orthorhombic Ta5Ru (Cmmm), +3% uniaxial strain along [100] | PET-OMat-S (machine-learned potential) | strain energy: 7.109 meV/atom | uniaxial normal stress (compression negative): 4.543 GPa
Ag2CdZrS4 (I-42m), -1% biaxial strain in the (100) plane | DFT-LDA | theoretical E_gap: 1.12 eV
tetragonal ordered In0.5Al0.5Ge (P4/mmm) | GGA-PBEsol | theoretical E_gap: 0.00 eV
Li2MgCdBiSb (Pmm2), +5.4% shear strain between [001] and [100] | PET-MAD-S 1.6 (machine-learned potential) | strain energy: 6.811 meV/atom | shear stress τ: 1.577 GPa
Hf2ZnGa (Fm-3m) | DFT-LDA | heat of formation: -0.29 eV atom⁻¹
orthorhombic CaO2 (Cmcm), +1.5% biaxial strain in the (001) plane | GGA-PBEsol | volume per atom: 14.2 Å³/atom
orthorhombic Cu2TiTe3 (Imm2) | GGA-PBEsol | heat of formation: -0.18 eV atom⁻¹
tetragonal TiCoAl (I4mm), -0.5% uniaxial strain along [001] | r2SCAN meta-GGA | volume per atom: 13.4 Å³/atom
orthorhombic SnHfSi2O8 (Cmmm) | r2SCAN meta-GGA | volume per atom: 10.0 Å³/atom
monoclinic PbZn3SSe3 (Cm) | r2SCAN meta-GGA | lowest zone-centre optic mode frequency (negative when imaginary): 33.16 cm⁻¹
tetragonal V3Mo2 (I4/mmm) | GGA-PBEsol | electrical resistivity at 300 K: 10.1 μΩ-cm
monoclinic GaAl3P2NAs (Pm) | GGA-PBEsol | max. Γ phonon freq. (computed cell): 607.4 cm⁻¹ | E_mix (ref. GaAl3N3As and GaAl3P3As, both Pm): 100.0 meV/atom
K6O2S (P-31m), at 6 GPa | PBEsol0 | theoretical E_gap: 3.64 eV
rhombohedral K3InCl6 (R-3) | Hartree-Fock | volume per atom: 34.1 Å³/atom; vs observed: K3InCl6 (P21/c): volume 27.65 Å³/atom (295 K, diffraction)
trigonal Cs2PuCl6 (P-3m1), +2.4% biaxial strain in the (11-20) plane | PBE0 | magnetic moment: 0.44 μB/atom
trigonal SrSn2Se3 (P-3m1) | HSE06 hybrid DFT | theoretical minimum direct energy gap: 0.757 eV
monoclinic BaAu2SnTe2Se2 (C2) | HSE06 hybrid DFT | heat of formation: -0.73 eV atom⁻¹
hexagonal CaScGa (P63/mmc) | DFT-LDA | density of states N(E) averaged over approximately EF ± 0.2 eV: 0.262 states/eV per atom
trigonal CaScCu2Pb2 (P-3m1), +1.5% biaxial strain in the (0001) plane | vdW-DF3-opt2 | density of states N(E) averaged over approximately EF ± 0.2 eV: 0.499 states/eV per atom | average in-plane stress (tensile positive): 0.807 GPa
monoclinic POFCl2 (P21/c), at 4 GPa | r²SCAN+D3(BJ) | volume per atom: 17.2 Å³/atom
tetragonal Ti2NbAl5 (I4/mmm) | r2SCAN meta-GGA | density of states N(E) averaged over approximately EF ± 0.2 eV: 0.570 states/eV per atom | polycrystalline shear modulus in the Voigt-Reuss-Hill approximation: 84.27 GPa | Hill-averaged Young's modulus: 207.3 GPa | single-crystal elastic constant C11: 199.8 GPa | single-crystal elastic constant C12: 101.7 GPa | single-crystal elastic constant C13: 83.27 GPa
cubic ScIrFeGa (F-43m) | GGA-PBEsol | single-crystal elastic constant C12: 146.4 GPa | single-crystal elastic constant C44: 95.17 GPa | maximum atom-resolved spin moment: 0.921 μB | Poisson's ratio (Voigt–Reuss–Hill average): 0.316 | vL (polycrystal): 5.159 km s⁻¹ | transverse wave speed cT in a polycrystalline solid: 2.674 km s⁻¹
MgY2O4 (Imma) | GGA-PBEsol | heat of formation: -3.25 eV atom⁻¹
CrSbF6 (R-3) | PBEsol0 | bulk elastic modulus: 11 GPa